Simulation summary

* cubic perovskite ZnKF$_3$, at 15 GPa: DFT-LDA computed minimum direct energy gap 7.050 eV
* L12 Rh$_3$Ta (Pm-3m), uniaxially strained by -1.2% along [001]: HISS+SOC cell volume per atom 14.1 Å³/atom [lab value: unstrained Rh3Ta (Pm-3m): volume = 14.38 Å³/atom (diffraction)]
* Ru$_2$La$_2$GeSi (P4mm), at 2 GPa: r2SCAN meta-GGA length of lattice vector a 4.271 Å, lattice parameter c 7.004 Å, ρ$_{calc}$ 7.548 g/cc, avg. NN distance r$_{NN}$ 2.653 Å, shortest bond length from Ge to its first coordination sphere 2.504 Å, longest Ge bond length in the first coordination shell 2.504 Å
* InCoMn$_2$ (F-43m): PBEsol+SOC (remark: not the ground state) magnetization M 1.98 μ_B/atom [lab value: saturation moment per atom = 0.475 μB (polycrystal, 5 K, SQUID)]
* OsBaAsO$_6$ (P312): DFT (PBEsol) (remark: not the ground state; doubtful) lowest optical-branch frequency at the BZ center (negative for an imaginary mode) 85.01 cm-1
* AlInCu$_2$TeSe$_3$ (P1): DFT (PBEsol) (remark: doubtful: the gap is so narrow that the bands may be inverted) harmonic mean of the directional hole effective masses 0.143 m₀
* Mo$_5$Ta$_3$ (Cmmm): r2SCAN meta-GGA cell volume per atom 16.4 Å³/atom
* Ba3InO (Pm-3m): HSE06 hybrid DFT cell volume per atom 33.4 Å³/atom